DFT results

yttrium aluminum germanide Y10AlGe5 (Amm2)
functional: DFT (r2SCAN)
mean atomic volume: 26 Å³ per atom

Ca2BeZn3P4 (P21/m), (001) surface
functional: the study of adsorption in HSE06+D4 (starting from r2SCAN's structures)
adsorption energy E_ads of CO calculated using HSE06 with the D4 dispersion correction: -0.79 eV

Hf3NiAl8 (C2/m)
functional: DFT (r2SCAN)
shear elastic modulus: 86 GPa
elastic modulus (E): 210 GPa

BaRuO3 (barium ruthenium trioxide) (Pmn21)
functional: r2SCANh
calculated smallest direct band-gap energy Eg,dir: 1.44 eV
mass per unit volume: 6.47 g/cm³
energy relative to competing phases: 18 meV/atom

In4SnSe2S6 (Cm)
functional: DFT (r2SCAN)
mean atomic volume: 24 Å³ per atom

F2MoO4Sn (P21/m)
functional: r2SCAN+rVV10
mass per unit volume: 5.36 g/cm³
crystal binding energy relative to isolated atoms: 5.02 eV atom⁻¹

intermetallic ZrNbRh6 (P63/mmc)
functional: DFT (r2SCAN)
E_f: -0.6 eV atom⁻¹

intermetallic RuPt3 (R-3m)
functional: DFT (LDA)
mean atomic volume: 14 Å³ per atom

Cu2GeS2Se2Zn (Pmn21)
functional: a fit to the RPA's screening (on r2SCAN's bands)
screening parameter μ: 1.25 Å⁻¹

CsLaAu2Sb2 (P63/mmc), (0001) surface
functional: DFT (r2SCAN)
surface energy: 0.3 J m⁻²

BaMg(CO3)2 (barium magnesium carbonate) (R-3c)
functional: DD-r2SCANH with spin-orbit coupling
lowest direct band-to-band transition energy minus band gap in DD-r2SCANH: 0.00 eV

lanthanum indium bismuth nitride LaInBiN (R3m)
functional: hybrid DFT (HSE06)
net spin moment: 0.0 Bohr magnetons per atom

HfMgO12Si3Sr3 (Ia-3)
functional: an estimate of Ce³⁺'s light (PBEsol ΔSCF and a learned potential's force constants, scaled to measurement)
estimated photon energy of 5d → 4f emission from trivalent cerium: 2.35 eV

monocelsian (barium aluminum silicate)
functional: DFT-PBEsol
mass per unit volume: 3.38 g/cm³
energy relative to competing phases: -28 meV/atom
expt.: density 3.31 g/cm³ (celsian, natural mineral, 95 mol% celsian)

scandium tungsten silicide Sc3W2Si4 (Pnma)
functional: DFT (r2SCAN)
E_f: -0.6 eV atom⁻¹

BeBr2 (beryllium dibromide) (Ibam)
functional: HSE06+D3
calculated electronic band gap: 6.5 eV

Al5GeIr2Ni5Si2 (R3m)
functional: DFT (r2SCAN)
mass per unit volume: 8.18 g/cm³
energy relative to competing phases: 82 meV/atom
crystal binding energy relative to isolated atoms: 5.17 eV atom⁻¹
DOS at the Fermi level: 0.31 per eV per atom

BiNbO4 (Cc)
functional: DFT (r2SCAN)
mass per unit volume: 7.18 g/cm³
energy relative to competing phases: 14 meV/atom
crystal binding energy relative to isolated atoms: 5.64 eV atom⁻¹
expt.: BiNbO4 (phase not stated): density 7.297 g/cm³ (from XRD lattice parameters)

AlBaNO4Y2 (I4/mcm)
functional: PBE0
calculated smallest direct band-gap energy Eg,dir: 3.60 eV
calculated Eg^SOC: 3.25 eV
mass per unit volume: 5.70 g/cm³
energy relative to competing phases: 216 meV/atom

AlPSeS3 (P-4), (110) surface
functional: r2SCAN+rVV10
semilocal ionisation potential IP = E_vac − EV: 6.85 eV
semi-local DFT electron affinity (EA): 4.76 eV

intermetallic CaHg2 (P6/mmm)
functional: DFT (r2SCAN)
compression modulus: 46 GPa

Ba3BN3 (P4/mmm)
functional: DFT (r2SCAN)
net spin moment: 0.0 Bohr magnetons per atom

LaO3 (Cmcm)
functional: DFT (r2SCAN)
mean atomic volume: 13 Å³ per atom

BP (boron monophosphide) (P63mc)
functional: DFT (r2SCAN)
mass per unit volume: 2.97 g/cm³
energy relative to competing phases: -293 meV/atom
crystal binding energy relative to isolated atoms: 5.27 eV atom⁻¹
expt.: BP (F-43m): density 2.9 g/cm³, cohesive energy 5.14 eV per atom (with the zero-point energy taken out)